Calculated properties

BaCaBeSb2 (Cmc21)
functional: r²SCAN
volume per atom: 30.1 Å^3/atom

YNi2B2C (I4/mmm), +2.4% biaxial strain in the (100) plane, other dimensions held
functional: TASK
electronic density of states near the Fermi level (within about 0.2 eV): 0.507 states/eV per atom

ordered MgS0.5Se0.5 (P-4m2, no. 115), under biaxial strain of +0.5% in the (100) plane
functional: M05
calculated lowest direct bandgap: 5.257 eV

AlVO4 (F-43m, no. 216), under biaxial strain of -2% in the (001) plane
functional: r²SCAN-L
elastic strain energy: 4.625 meV atom⁻¹
half-trace of the in-plane stress tensor (compression negative): -1.475 GPa

KGaAsH (P3m1, no. 156)
functional: GGA-PBEsol
remark: doubtful: two programs disagree under PBEsol
directionally averaged hole effective mass (harmonic mean): 0.151 m_0

OsO4 (I-42m, no. 121)
functional: DD-r²SCANH
calculated lowest direct bandgap: 6.809 eV

Zn6TiO8 (Fm-3m)
functional: PBEsol+U
volume per atom: 10.4 Å^3/atom

Cu3Au-type HfPt3, under biaxial strain of -2.25% in the (001) plane
functional: r²SCAN+D3(BJ)-ATM+SOC
electronic density of states near the Fermi level (within about 0.2 eV): 0.056 states/eV per atom
elastic strain energy: 21.62 meV atom⁻¹
half-trace of the in-plane stress tensor (compression negative): -10.10 GPa

Ca2MgNBi (P4/mmm)
functional: PET-OMAD-S (machine-learned potential)
compression modulus: 63 GPa

CrB-type VB (Cmcm), -0.8% uniaxial strain along [010]
functional: HISS
remark: without LO-TO splitting
highest phonon wavenumber at q = 0 (without LO–TO splitting): 813 cm⁻¹

Ba2LaAuO6 (Fm-3m)
functional: HSE
calculated band gap Eg: 3.51 eV

2H-MoTe2
functional: DD-r²SCANH
calculated lowest direct bandgap: 1.368 eV
expt.: smallest direct gap 1.06 eV (spectroscopic ellipsometry)